LiC6 in Cmmm by r2SCAN meta-GGA → energy of formation 0.02 eV per atom
NdBi2 in Cmcm by r²SCAN+rVV10 → highest plasma frequency of any direction 6.03 eV, difference between the highest and the lowest plasma frequency 2.47 eV
SrCu3O4 in Pm-3n by r2SCAN meta-GGA → volume 11.4 Å³ per atom
SrSb2Te8Se2 in C222_1 by HSEsol → theoretical band gap 0.87 eV
KCaI3 in R3c, temperature: 300 by Boltzmann equation in PET-MAD, on a structure that the potential relaxed and DFT didn't → mean width of the phonons, as a share of their frequency, at 300 K by the Boltzmann equation in a learned potential 8.90 %
NbTcGa2Al8 in P312, spin-orbit: if heavy by phonons alone in r²SCAN, at 300 K → phonon-limited resistivity at 300 K 18.90 μΩ cm, mean free path of electrons at 300 K in r2SCAN, with any correction for spin-orbit coupling 16.0 nm
Ba2FeSbO6 in Fm-3m by r²SCAN+U → shear modulus 93 GPa, Young's modulus 233 GPa
CdGa2GeAs4 in Pmn21, (100) surface by r²SCAN+rVV10 → surface energy 0.68 J/m²
β-Ca2SiO4 by r2SCAN meta-GGA → energy of formation -3.31 eV per atom [experiment: formation enthalpy = -2255 kJ/mol (β (larnite), 298.15 K)]
chalcopyrite BeSnAs2, temperature: 300 by r²SCAN+rVV10 → lattice thermal conductivity along c at 300 K by the Boltzmann equation in r2SCAN 22.75 W/(m K)
KMn3 in P63/mmc, double counting: fixed, bands: r2scan, kelvin: 600 by r²SCAN+DMFT at 600 K with a fixed double counting → paramagnet's power factor at 600 K by DMFT 0.0 μW/(cm K²)
VS2 in P6_3/mmc by HSE06+D3 → frequency of the strongest Raman line in HSE06 383 cm⁻¹, scattering efficiency of the strongest Raman line above 50 cm⁻¹ in HSE06 20395.0 10⁻⁹ per cm and steradian, scattering efficiency of all the Raman lines above 50 cm⁻¹, longitudinal ones aside, in HSE06 24712.1 10⁻⁹ per cm and steradian, share of the strongest Raman line in the spectrum's area, in HSE06 83 %, highest vibration at Γ, without the longitudinal shift, in HSE06 489 cm⁻¹ [experiment: VS2 (P-3m1): highest zone-centre phonon = 390 cm⁻¹ (powder, 5 K, far-infrared absorption in a CsI pellet)]